C7H3OClF2 (P-1): calculated and measured properties

Volume
- calculated, r2SCAN+rVV10: 11.44 Å³/atom
- experiment: 12.07 Å³/atom (90 K, diffraction)